Calculated properties

When Bi₂O₂Se (bismuth oxyselenide) (space group I4/mmm, no. 139) is calculated with MACE-MPA-0 (machine-learned potential), the cell volume per atom is 19 Å3/atom. When it is measured, the volume is 18.49 Å³/atom (diffraction).
We ran LDA on wolframite-type scandium tantalate (space group P2/c, no. 13) and found that its cell volume per atom is 11 Å3/atom.
We ran PET-MAD-S 1.6 (machine-learned potential) on Ag₅PS₄ICl (space group Pm, no. 6) and found that its cell volume per atom is 23 Å3/atom.
When SnGe (space group F-43m) is calculated with r²SCAN, the cell volume per atom is 29 Å3/atom.
When rutile germanium oxide (space group P4₂/mnm, no. 136) is calculated with LDA, the cell volume per atom is 9 Å3/atom. Experimentally, GeO2 (P42/mnm) has a volume of 9.20 Å³/atom (diffraction).
We ran MACE-MPA-0+D3(BJ) (machine-learned potential) on Hg4Cd4Se4Te3S (space group Imm2) and found that its cell volume per atom is 31 Å3/atom.
When FeSr₂O₃Cl (space group P4/nmm, no. 129) is calculated with MACE-MPA-0 (machine-learned potential) (remark: not the ground state), the cell volume per atom is 17 Å3/atom. Measurements on it find a volume of 15.72 Å³/atom (diffraction).
We ran PET-OMAD-S (machine-learned potential) on AlInPSb (space group R3m, no. 160) and found that its cell volume per atom is 27 Å3/atom.
When PdNiSi2 (space group Pmc21) is calculated with PET-MAD-S 1.6 (machine-learned potential), the cell volume per atom is 13 Å3/atom.
When L12 ScPt3 (space group Pm-3m) is calculated with CHGNet 0.3.0 (machine-learned potential), the cell volume per atom is 16 Å3/atom. Experiment gives it a volume of 15.45 Å³/atom (diffraction).
We ran GGA-PBE on AlB₂P₃ (space group Cmc2₁, no. 36) and found that its cell volume per atom is 14 Å3/atom.
When NiCo₃Si₄ (space group R3, no. 146) is calculated with PET-OMat-S (machine-learned potential), the cell volume per atom is 11 Å3/atom.
When AlGaInAs₃ (space group P3m1, no. 156) is calculated with PET-OMat-S (machine-learned potential), the cell volume per atom is 26 Å3/atom.
We ran GGA-PBEsol on Ru (ruthenium metal) (space group Fm-3m, no. 225) and found that its cell volume per atom is 13 Å3/atom. In the lab, Ru (P63/mmc) shows a volume of 13.55 Å³/atom (diffraction).
We ran GGA-PBEsol on Sn₅GeC₆ (space group P31m, no. 157) and found that its cell volume per atom is 15 Å3/atom.
We ran r²SCAN on WTi₂Ge₆ (space group C222, no. 21) and found that its cell volume per atom is 15 Å3/atom.